Computed values

- ordered HgSe$_{0.5}$S$_{0.5}$ (P$\bar{4}$m2), (100) in-plane biaxial strain of -2.4%: rSCAN strain-induced change in total energy 7.641 meV atom⁻¹, half-trace of the in-plane stress tensor (compression negative) -1.786 GPa
- TaAs (I4$_1$md), -2.25% equibiaxial strain in (001), other strain components zero: DFT-LDA (remark: without LO-TO splitting) ω$_{max}$(Γ) 289 cm-1; vs experimental value: TaAs (I41md): highest zone-centre phonon = 261 cm⁻¹ (at room temperature, by polarised Raman scattering, on a single crystal)
- K$_5$AgSe$_3$ (P$\bar{6}$2m): PW91 computed direct gap E$_g$,dir 1.188 eV
- NiVAsO$_6$ (Cc): hybrid DFT (HSE06) computed VBM–CBM gap 3.48 eV
- CdZn$_2$Te$_3$ (P6$_3$mc): Stillinger-Weber (force field) mean atomic volume 30.1 Å^3/atom
- Au$_2$CuSn (P4mm): DFT (PBEsol) (remark: doubtful) average Fermi velocity 9.381 10⁵ m/s
- TiCrN$_2$ (P$\bar{6}$m2), external pressure of 4 GPa: DFT-LDA mean atomic volume 8.3 Å^3/atom
- ScGa$_3$C$_3$ (P$\bar{6}$m2): DFT (r2SCAN) lowest optical phonon frequency at Γ (imaginary shown as negative) 63.36 cm-1
- W$_3$MoS$_4$Te$_4$ (P3m1): WC (remark: doubtful: the gap is so narrow that the bands may be crossed or inverted) computed direct gap E$_g$,dir 0.179 eV
- ZrMo$_5$N$_6$ (C2/m), +1.6% equibiaxial strain in (001), other strain components zero: DFT (PBEsol) density of states within about 0.4 eV of the Fermi energy 0.410 states/eV per atom, strain-induced change in total energy 11.66 meV atom⁻¹, half-trace of the in-plane stress tensor (compression negative) 11.40 GPa
- ordered Sn$_{0.5}$Ge$_{0.5}$N (Ima2): PBE0@PBE computed direct gap E$_g$,dir 2.833 eV
- ZrSiC$_2$ (P6$_3$mc): PET-OMat-S (machine-learned potential) polycrystalline shear modulus in the Voigt-Reuss-Hill approximation 52.95 GPa, Hill-averaged Young's modulus 142.4 GPa, C$_{11}$ 249.1 GPa, C$_{12}$ 97.74 GPa, C$_{13}$ 90.40 GPa, C$_{33}$ 325.9 GPa
- IrPtAl$_2$ (P4/mmm), (001) in-plane biaxial strain of +2%: SevenNet-0 (machine-learned potential) lowest optical phonon frequency at Γ (imaginary shown as negative) -35.76 cm-1
- MnP-type NiSi (Pnma), +1.12% shear strain between [100] and [010]: DFT (PBEsol) density of states within about 0.2 eV of the Fermi energy 0.286 states/eV per atom
- ScGe$_2$InTe$_5$ (P3m1): DFT-LDA (remark: doubtful) density of states within about 0.2 eV of the Fermi energy 0.170 states/eV per atom
- CuAlO$_2$ (I$\bar{4}$2d), (001) in-plane biaxial strain of +2.4%: DFT (PBEsol) unit-cell parameter a 4.622 Å, c-axis length 8.256 Å, mass density 4.614 g/cc, average nearest-neighbor distance 1.862 Å, shortest center-to-vertex distance in the O coordination polyhedron 1.778 Å, maximum first-shell bond length around oxygen 1.778 Å; vs experimental value: unstrained CuAlO2 (delafossite, R-3m): density = 5.06 g/cm³